DFT results

| compound | space group | lab value | theory | volume [Å³ per atom] |
|---|---|---|---|---|
| C10H10V | P21/c | volume 9.88 Å³/atom (108 K, diffraction) | r2SCAN+rVV10 | 9.3 |
| Ni6Pt2Sb | P-1, No. 2 | - | r²SCAN | 12.6 |
| PbFe3(P2O7)2 | P2_1/c, No. 14 | - | r2SCAN+U | 12.0 |
| NaHCl2 | R-3m | - | r²SCAN | 22.8 |
| Ba2CuAsP | Cmc2_1, No. 36 | - | r2SCAN+rVV10 | 29.2 |
| KRaUO4 | I4mm | - | r2SCAN+U | 18.9 |
| Sc2InGe | P2_1/m, No. 11 | - | r²SCAN | 21.6 |
| Ba2Fe7O18 | P-1, No. 2 | - | r2SCAN+U | 11.0 |